Computed values

Task: estimate the HSE06 result for GeSe2O6 (P21/c) (+1% biaxial strain in the (100) plane, other dimensions held).
Answer: calculated band gap 5.72 eV
Experimentally, unstrained GeSe2O6 (P21/c) has a band gap of 5.27 eV (powder, optical diffuse reflectance).

Task: estimate the M06-SX result for MgAg2GeO4 (I-4).
Answer: calculated band gap 2.30 eV

Task: estimate the N12 result for SrAl2B2O7 (R32).
Answer: calculated band gap 5.15 eV

Q: What does r²SCAN+rVV10+SOC give for Bi2InTlS4 (No. 166) (2 + 2 superlattice)?
A: The calculated band gap is 0.00 eV.

Q: What does HSE06 give for Ga4InP5 (No. 160) (-2% uniaxial strain along [0001])?
A: The calculated band gap is 1.90 eV.

Q: What does HSE06 give for PbZn3SSe3 (Cm)?
A: The calculated band gap is 1.69 eV.

Q: What does LDA (VWN) give for CaSrO2 (No. 166) (-3% biaxial strain in the (11-20) plane)?
A: The calculated band gap is 3.10 eV.

Task: estimate the PBEsol result for MgCa2O3 (No. 71).
Answer: calculated band gap 4.11 eV

Task: estimate the DD-RSH-CAM result for Bi2O2Se (No. 139) (+1.5% uniaxial strain along [001]).
Answer: calculated band gap 1.16 eV

Q: What does HSE06 give for Cr (Im-3m)?
A: The calculated band gap is 0.00 eV.
When it is measured, the band gap is 0 eV (a metal, no gap).

Q: What does HSE06 give for SnBi2CaO6 (No. 146) (+0.5% uniaxial strain along [11-20])?
A: The calculated band gap is 4.33 eV.

Q: What does SG4 give for Zn4Au3Ag3 (No. 12)?
A: The calculated band gap is 0.00 eV.

Task: estimate the ωB97X result for Ca2BaSb2 (No. 164).
Answer: calculated band gap 5.67 eV

Task: estimate the mBJ result for Al2B3N5 (I-4m2).
Answer: calculated band gap 4.03 eV

Q: What does GW (G0W0@PBE) give for Ti2PbO5 (No. 59) (at 4.5 GPa)?
A: The calculated band gap is 3.77 eV.

Q: What does HSE06 give for AuYC2 (No. 38) (on the lattice of YRhC2)?
A: The calculated band gap is 0.00 eV.

Q: What does HSE06 give for ZnCaP (No. 12) (+3% uniaxial strain along [010], other dimensions held)?
A: The calculated band gap is 1.13 eV.

Q: What does optB88-vdW give for Li2GeSe2Te (No. 44)?
A: The calculated band gap is 1.01 eV.

Task: estimate the HISS result for PtTiS2Se2 (No. 164) (at 1.5 GPa) (remark: doubtful).
Answer: calculated band gap 0.45 eV

Q: What does HSE06 give for LuSbO2 (C2/m)?
A: The calculated band gap is 0.00 eV.

Task: estimate the HSE06 result for Zn2TiPbO6 (R3).
Answer: calculated band gap 3.40 eV

Q: What does HSE06 give for GaRbH4 (No. 216) (+1% biaxial strain in the (111) plane, other dimensions held)?
A: The calculated band gap is 5.90 eV.

Q: What does HSE06 give for GaGeIO6 (No. 149)?
A: The calculated band gap is 2.43 eV.

Q: What does HSE06 give for NbWGe2Si2 (No. 8)?
A: The calculated band gap is 0.00 eV.

Q: What does HSE06 give for LuNaO2 (No. 194) (at 6 GPa)?
A: The calculated band gap is 5.63 eV.

Q: What does r²SCAN give for SnAlCuSe4 (No. 82)?
A: The calculated band gap is 0.95 eV.
In experiments on SnAlCuSe4 (tetragonal), the band gap is 1.9 eV.

Task: estimate the N12-SX result for La2InAl (Fm-3m).
Answer: calculated band gap 0.00 eV

Q: What does HSE12s give for Ag4Mg2Ca (No. 139)?
A: The calculated band gap is 0.00 eV.

Task: estimate the LDA result for rutile GeO2.
Answer: calculated band gap 1.26 eV
In experiments on it, the band gap is 4.68 eV (rutile).

Task: estimate the HSE06+D3(BJ) result for In3Ga3SeS2Te3 (P1).
Answer: calculated band gap 1.03 eV

Q: What does HSE06+D3(BJ) give for IO2F (No. 9) (remark: doubtful: it relaxed to a cell whose proportions differ from the given one's by over 8%)?
A: The calculated band gap is 4.48 eV.

Task: estimate the r²SCAN+D3(BJ) result for SnHf2S4TeSe (No. 8) (+3.38% shear strain between [100] and [010]).
Answer: calculated band gap 0.00 eV